First-principles data

Within PBEsol, RhCoNi2Pt2 in P1 (on the lattice of RhCoNi2Ag2) is found to have a net spin moment of 0.82 μ_B/atom.
Within HSE06, Cr<sub>3</sub>GaC<sub>2</sub> in P6<sub>3</sub>/mmc, hexagonal (+1% uniaxial strain along [11-20], other dimensions held) is found to have a net spin moment of 1.05 μ_B/atom.
SmZn<sub>2</sub>Ge<sub>2</sub> in I4/mmm, tetragonal (on the lattice of SmAg2Ge2) was studied in PBEsol, where its net spin moment equals 1.20 μ_B/atom.
Within r2SCAN, FeAu<sub>2</sub>Ag<sub>6</sub> in C2/m, monoclinic is found to have a net spin moment of 0.37 μ_B/atom.
ScAgCu<sub>2</sub>F<sub>8</sub> in I-4, tetragonal (+3.6% biaxial strain in the (001) plane, other dimensions held) was studied in r2SCAN+D3(BJ)-ATM, where its net spin moment equals 0.17 μ_B/atom.
Within HSE06, K<sub>3</sub>MnCl<sub>5</sub> in I4/mcm, tetragonal (spins ferromagnetic) is found to have a net spin moment of 0.56 μ_B/atom.
Within OFR2, CrMn<sub>2</sub>Cl<sub>6</sub> in C2/m, monoclinic is found to have a net spin moment of 1.56 μ_B/atom.
Co4PtSi5 in P4/m was studied in PBEsol, where its net spin moment equals 0.12 μ_B/atom.
Co<sub>6</sub>InO<sub>8</sub> in Fm-3m, cubic was studied in PBEsol, where its net spin moment equals 0.47 μ_B/atom.
Within PBEsol+SOC, CrS in P6<sub>3</sub>/mmc, hexagonal (+2.4% biaxial strain in the (0001) plane) is found to have a net spin moment of 0.00 μ_B/atom.
V<sub>3</sub>FeAl<sub>2</sub>C<sub>2</sub> in P3m1, trigonal (+2% biaxial strain in the (0001) plane) was studied in r2SCAN, where its net spin moment equals 0.23 μ_B/atom.
Co<sub>4</sub>Ga in I4/m, tetragonal (-1.2% biaxial strain in the (001) plane) was studied in PBEsol, where its net spin moment equals 1.03 μ_B/atom.
Sr<sub>2</sub>HfNiO<sub>6</sub> in P4/mmm, tetragonal (-2.25% biaxial strain in the (110) plane, other dimensions held) was studied in LDA, where its net spin moment equals 0.01 μ_B/atom.
Within PBEsol, MnPt2Ni3 in Pmmm (at 8 GPa) (remark: doubtful) is found to have a net spin moment of 0.63 μ_B/atom.
Within PBEsol, wurtzite MnTe in P6<sub>3</sub>mc, hexagonal (+2% biaxial strain in the (10-10) plane) (remark: not the ground state) is found to have a net spin moment of 2.47 μ_B/atom.
Co<sub>3</sub>Au<sub>3</sub>Sn<sub>2</sub> in P-4m2, tetragonal was studied in r2SCAN, where its net spin moment equals 0.66 μ_B/atom.
MnIr<sub>4</sub>Ge<sub>6</sub> in I-42m, tetragonal was studied in PBEsol (remark: not the ground state), where its net spin moment equals 0.42 μ_B/atom.
CoRhCl<sub>6</sub> in R-3, rhombohedral was studied in rMS-RPBEl, where its net spin moment equals 0.49 μ_B/atom.
Within r2SCAN, MnCo<sub>3</sub>Te<sub>2</sub>Se<sub>2</sub> in Cmm2, orthorhombic is found to have a net spin moment of 1.29 μ_B/atom.
MoMn<sub>2</sub>Al<sub>5</sub> in I4/mmm, tetragonal was studied in optB86b-vdW, where its net spin moment equals 0.49 μ_B/atom.
Within LDA, B2 TiCo in Pm-3m is found to have a net spin moment of 0.00 μ_B/atom.
Within LDA, MnCl<sub>2</sub> in Cmc2<sub>1</sub>, orthorhombic is found to have a net spin moment of 0.00 μ_B/atom.
Within HSE06, Ba2Mo3O8 in C2/m is found to have a net spin moment of 0.46 μ_B/atom.
In the lab, FePt (P4/mmm) shows a net moment of 1.7 μB/atom. Within TM, L10 FePt in P4/mmm is found to have a net spin moment of 1.64 μ_B/atom.